Computed values

Calculations on the neutral point defect V_Mo (14-fold site) in Mo₃Si₄ in #139 (Si-rich case, periodic cell with 35 atoms) with r2SCAN yield a formation enthalpy of 2.39 eV.

With PBEsol, we obtain for the point defect Mn_V in Ti₂VMoC₄ in #160 (site fraction 1/4) (remark: doubtful) a total magnetization of the cell of 2.121 μB.

Calculations on GeSiC in #119 with r2SCAN+D3(BJ) yield a ΔHf of 0.31 eV atom⁻¹.

With HSE06, we obtain for Ag₂Al(1 0 1) surface in #129 (11.1 Å thick) an E_vac − EF of 4.12 eV.

With r2SCAN, we obtain for BaPtGa₂(112̄0) surface in #166 (8.6 Å thick) a mean nearest-neighbor separation of 2.743 angstrom, a vertical distance between the film's topmost and bottommost nuclei of 7.097 angstrom and a shortest nearest-neighbor distance of 2.498 angstrom.

Calculations on Rb₂KYF₆ in #14 with HSE06 yield a calculated width of the largest electronic gap close to EF of 8.678 eV and a calculated energy gap between occupied and unoccupied states of 8.678 eV.

With PBEsol, we obtain for the point defect Li_Mg (site 1 of 2) in CaMg₆Y in #123 (site fraction 1/24) an electronic density of states near the Fermi level (within about 0.4 eV) of 0.756 states/eV per atom.

With PBEsol, we obtain for Hg4SrZn3O8 in R-3m (remark: doubtful) a static εr of 12.0.

With LDA, we obtain for a neutral Ti vacancy in Ti4CoBi2 in C2/c (28-atom cell) an electronic density of states near the Fermi level (within about 0.4 eV) of 1.040 states/eV per atom.

Calculations on a (001) film of Mg4PdBi (about 10 Å thick (on the ordered crystal's own axes)) with HSE06 (remark: doubtful: this k-mesh is coarse for a metal) yield an E_vac − EF of 3.70 eV.

Calculations on the neutral point defect V_Ga (4-fold site) in BaPtGa₃ in #107 (25 atoms per supercell, pure elements as reference) with r2SCAN yield a formation enthalpy of 1.27 eV.

With r2SCAN, we obtain for Ti₄AlSnC₂ in #187 an electronic density of states near the Fermi level (within about 0.4 eV) of 0.401 states/eV per atom.

With DD-RSH-CAM, we obtain for Sn₂ZrF₈ in #12 a calculated width of the largest electronic gap close to EF of 6.785 eV and a calculated energy gap between occupied and unoccupied states of 6.785 eV.

Calculations on Pd₄AuIn(1 0 0) surface in #12 (16.8 Å thick) with r2SCAN yield an E_vac − EF of 4.43 eV.

Calculations on the neutral point defect V_Si in a sheet of SiTe₂ (24-atom supercell) with HSE06 yield an ionization potential (IP) of 5.46 eV.

With PBEsol, we obtain for Rb₂MnCu₂Te₄(0 0 1) surface in #12 (9.6 Å thick) a surface energy γ of 0.16 J m-2.

With r2SCAN, we obtain for the neutral point defect V_Ni (8-fold site) in Ni₃Si₄ in #2 (35-atom supercell) an electronic density of states near the Fermi level (within about 0.4 eV) of 0.310 states/eV per atom.

With WC, we obtain for Cd₄HgS₅ in #44 a cell volume per atom of 25.1 Å3/atom.

With DSH, we obtain for stannite Cu2CdSiTe4 in I-42m a calculated width of the largest electronic gap close to EF of 1.422 eV and a calculated energy gap between occupied and unoccupied states of 1.422 eV.

Calculations on BaCuSF(1 0 0) surface in #129 (16.1 Å thick) with HSE06 yield a mean nearest-neighbor separation of 2.448 angstrom, a vertical distance between the film's topmost and bottommost nuclei of 15.07 angstrom and a shortest nearest-neighbor distance of 2.246 angstrom.

With HSE06, we obtain for BaHgAsF(1 0 0) surface in #129 (8.9 Å thick) a calculated direct band gap of 1.285 eV.

Calculations on chalcopyrite AgAlSe₂ in #122 with r2SCANh yield a calculated width of the largest electronic gap close to EF of 2.417 eV and a calculated energy gap between occupied and unoccupied states of 2.417 eV. Measurements on AgAlSe2 (I-42d) find a band gap of 2.55 eV.

With rVV10, we obtain for GaAlS₃ in #36 a calculated direct band gap of 2.428 eV.

Calculations on Cs2MoOCl5 in I4mm with MACE-MPA-0 (machine-learned potential) yield a softest optical mode frequency at q = 0 (negative if unstable) of 21.04 1/cm.